Calculated properties

Measurements on Ti2Pd (I4/mmm) find a volume of 16.00 Å³/atom (diffraction).
Q: What does GGA-PBEsol give for Ti2Pd [Fmmm, No. 69]?
A: The volume is 15.5 Å³ per atom.

Q: What does GGA-PBEsol give for SmSF(100) surface [P4/nmm, No. 129] (3.9 Å thin film)?
A: The magnetic moment is 1.67 μB per atom.

Q: What does r²SCAN give for the (001) surface of V3B3C [Cmcm] (4.4 Å film)?
A: The work function is 4.57 eV.

Task: estimate the BLYP result for the (110) surface of HfPdCu [I4mm] (11.9 Å film).
Answer: density of states within about 0.2 eV of the Fermi level 0.566 states/eV per atom

Task: estimate the GGA-PBEsol result for FePt4Ni3(100) surface [I4/mmm, No. 139] (9.5 Å thin film).
Answer: work function 5.34 eV

Task: estimate the r²SCAN result for tin replacing zirconium (Sn_Zr) in Hf3Zr2C2N3 [C2/m, No. 12] (sublattice concentration 1/6).
Answer: lattice constant a 5.654 Å, lattice constant b 3.264 Å, lattice constant c 13.44 Å, mean distance from the doped site to its 6 nearest neighbours 2.291 Å and change in volume per atom 0.973 %

Task: estimate the SCAN+rVV10 result for ordered Zr0.75Ti0.25Rh [P4/mmm, No. 123].
Answer: density of states within about 0.4 eV of the Fermi level 0.976 states/eV per atom

Task: estimate the HSE result for a (10-11) film of Fe3AlGe (about 8 Å thick (on the ordered crystal's own axes)).
Answer: calculated band gap 0.00 eV

Task: estimate the r²SCAN result for MgPb6S7 [C2/m, No. 12].
Answer: volume 25.6 Å³ per atom

Q: What does PET-OMat-S (machine-learned potential) give for Pt2PdNi6(100) surface [P42/mnm, No. 136] (3.8 Å thin film)?
A: The surface energy is 2.20 J/m².

Q: What does r²SCAN give for LaAuGaAl2(100) surface [Imm2, No. 44] (6.5 Å thin film)?
A: The surface energy is 1.22 J/m².

Task: estimate the r²SCAN result for MnFe2Ni(11-20) surface [P-6m2, No. 187] (3.7 Å thin film) (remark: doubtful).
Answer: work function 3.79 eV

Q: What does LDA give for an ultrathin sheet of ordered Hf0.5Zr0.5S0.5Se1.5 [Cm, No. 8] (1 ML)?
A: The electron affinity is 5.37 eV.

Task: estimate the PET-OMat-S (machine-learned potential) result for ordered Sr1.5Ca0.5PtCuAl4 [Cm, No. 8].
Answer: shear modulus (Hill average) 36.40 GPa, Young's modulus (Hill average) 90.16 GPa, highest zone-centre vibration of the computed cell 326.3 cm⁻¹, energy of mixing from Sr2PtCuAl4 and Ca2PtCuAl4 in the Amm2 structure 4.514 meV/atom, Poisson's ratio (Hill average) 0.238 and longitudinal speed of sound in a polycrystal 4.600 km/s

Q: What does r²SCAN give for bismuth replacing mercury (Bi_Hg) in ordered Mg0.5Cd0.25Hg0.25Te [P3m1, No. 156] (sublattice concentration 1/4) (remark: doubtful: the moment doesn't fit the electron count, so bands are partly filled on this k-mesh)?
A: The net spin moment of the cell is 0.778 μB and the largest spin moment on one atom is 0.322 μB.

Measurements on Nb2O5 (phase not stated) find an electron mass of 3 m_e (density-of-states).
Task: estimate the SOGGA result for Nb2O5 [Pmmn, No. 59].
Answer: electron effective mass 0.61 electron masses

Q: What does r²SCAN give for tungsten replacing molybdenum (W_Mo) in D019 MoCo3 [P63/mmc, No. 194] (sublattice concentration 1/6)?
A: The density of states within about 0.4 eV of the Fermi level is 0.692 states/eV per atom, the spin polarisation near the Fermi level is 0.65 %, the net spin moment of the cell is 11.55 μB and the largest spin moment on one atom is 0.831 μB.

Task: estimate the r²SCAN result for silicon replacing indium (Si_In) in MgInGaO4 [Imma, No. 74] (sublattice concentration 1/4).
Answer: calculated widest gap near the Fermi level 2.606 eV and calculated gap between filled and empty levels 0.000 eV

Q: What does WC give for Hf substituting for Y in fergusonite YNbO4 [C2/c] (1 in 8) (remark: doubtful: the moment doesn't fit the electron count, so bands are partly filled on this k-mesh)?
A: The net spin moment of the cell is 0.838 μB and the largest spin moment on one atom is 0.225 μB.

Q: What does LDA give for RuCu2Al3 [P4/mmm, No. 123] (remark: doubtful: it includes the strain energy of another functional's geometry)?
A: The formation energy is -0.42 eV per atom.

Task: estimate the HISS result for Sr2Ru3O8(110) surface [C2/m, No. 12] (10.8 Å thin film).
Answer: largest spin moment on one atom 1.394 μB

Q: What does MS-B86bl give for NbVRu2(110) surface [P4/mmm, No. 123] (6.2 Å thin film)?
A: The density of states within about 0.2 eV of the Fermi level is 0.935 states/eV per atom.

Task: estimate the BEEF-vdW result for ordered Cs0.5Rb0.5Mg0.5Cd0.5Sb [Pmm2, No. 25].
Answer: volume 37.4 Å³ per atom

Task: estimate the HSE result for HfZrCuSi4(001) surface [Cmcm, No. 63] (9.1 Å thin film) (remark: doubtful: it includes the strain energy of another functional's geometry).
Answer: surface energy 1.95 J/m²